Computed values

| compound | space group | system | functional | remark | result | measured |
|---|---|---|---|---|---|---|
| MoSi2 | P6222 | - | DFT-PBE | - | magnetization M 0.00 Bohr magnetons per atom | - |
| PdPt2S3 | P42/mmc | - | HSEsol | - | E_form -0.62 eV atom⁻¹ | - |
| NaBeSb | P-6m2 | - | HSEsol | - | magnetization M 0.00 Bohr magnetons per atom | - |
| BaSrBiS4 | P21 | - | r2SCAN+rVV10 | - | magnetization M 0.00 Bohr magnetons per atom | - |
| TaV2 Laves phase | Fd-3m | - | DFT-r2SCAN | - | shear modulus G 32 GPa; Young's modulus E 91 GPa | shear modulus 47.8 GPa (10 K, resonant ultrasound spectroscopy); TaV2 (alloy, Im-3m): Young's modulus 143.8 GPa (295 K, resonant ultrasound spectroscopy) |
| Ta8NiSe | P4/nmm | - | r2SCAN+rVV10 | - | atomic volume 17.5 A^3/atom | - |
| LiBeSb | F-43m | - | DFT-r2SCAN | - | ρ 4.50 g cm⁻³; E_hull (compound itself excluded from the hull) -9 meV atom⁻¹; cohesive energy of the solid 2.98 eV atom⁻¹ | - |
| LaAuZn | P63/mmc | - | DFT-PBE | - | atomic volume 23.6 A^3/atom | - |
| Li6LaSb3 | R-3m | - | r2SCAN+rVV10 | - | E_form -0.91 eV atom⁻¹ | - |
| Pd2AuZn | P4/mmm | - | DFT-r2SCAN | - | atomic volume 15.1 A^3/atom | - |
| La8(CN2)11I2 | C2/m | - | r2SCAN+rVV10 | - | shear modulus G 23 GPa; Young's modulus E 58 GPa | - |
| Mg3NbB6 | R3m | - | DFT-r2SCAN | - | atomic volume 10.6 A^3/atom | - |
| CuCo(SeO3)2 | P21/c | - | r2SCAN+U | the magnetic order is undecided | largest atom-resolved magnetic moment 2.55 Bohr magnetons; μ_0M_s 0.20 T; energy gain of the FM state over the most stable alternative spin configuration -6.9 meV per magnetic atom | - |
| CoMnO2 | I-42d | - | r2SCAN+U | - | atomic volume 12.5 A^3/atom | - |
| RbMgAs | P4/nmm | - | DFT-r2SCAN | - | E_form -0.83 eV atom⁻¹ | - |
| BiHg3I3 | R3m | - | r2SCAN+rVV10 | - | magnetization M 0.00 Bohr magnetons per atom | - |
| TaCoIr2 | P4/mmm | - | DFT-r2SCAN | - | cohesive energy of the solid 7.25 eV atom⁻¹ | - |
| TlReO4 | P-1 | - | r2SCAN+rVV10 | - | E_form -1.65 eV atom⁻¹ | - |
| titania | P-3m1 | - | DFT-r2SCAN | - | atomic volume 10.4 A^3/atom | TiO2 (P42/mnm): volume 10.38 Å³/atom (diffraction) |
| Mg2Hg2SF6 | Fd-3m | - | DFT-r2SCAN | - | atomic volume 13.9 A^3/atom | - |
| perovskite potassium copper trifluoride | I4/mcm | - | DFT-HSE06 | - | computed minimum direct band gap 4.47 eV | - |
| CuBePdS3 | P42mc | - | DFT-r2SCAN | - | magnetization M 0.00 Bohr magnetons per atom | - |
| Ra3As2S8 | C2/c | - | r2SCAN+rVV10 | - | computed band-gap energy 1.72 eV | - |
| AgHgInI6 | C2 | - | DFT-PBE | - | atomic volume 86.6 A^3/atom | - |
| CaBeGe | P-6m2 | - | DFT-r2SCAN | - | atomic volume 19.5 A^3/atom | - |
| LiThRhPb | F-43m | - | DFT-HSE06 | - | computed band-gap energy 1.05 eV | - |
| CaMg3CdTe5 | P1 | - | HSEsol | - | computed minimum direct band gap 2.98 eV; ρ 4.08 g cm⁻³; E_hull (compound itself excluded from the hull) 74 meV atom⁻¹ | - |
| ThOsIn | Pnma | - | DFT-r2SCAN | - | E_form -0.38 eV atom⁻¹ | - |
| K3Zr2Cl9 | P63/m | - | HSEsol | - | computed band-gap energy 1.77 eV | - |
| LaPd2Zn | Cmcm | - | DFT-PBE | - | E_form -0.72 eV atom⁻¹ | - |
| rubidium fluoride | R3m | gap: HSE06 | the Bethe-Salpeter equation (on r2SCAN's bands) | - | BSE binding energy of the lowest singlet exciton 1.486 eV; energy offset ΔE of the lowest optically bright exciton from the lowest singlet state 0.000 meV; first bright exciton's total oscillator strength 1.51 per nm³; oscillator strength f of the lowest-energy bright exciton, maximized over light polarization 2.3 per nm³ | RbF (Fm-3m): exciton binding energy 0.8 eV (Frenkel exciton) |
| CrHfF6 | P-1 | - | r2SCAN+U | - | atomic volume 15.7 A^3/atom | - |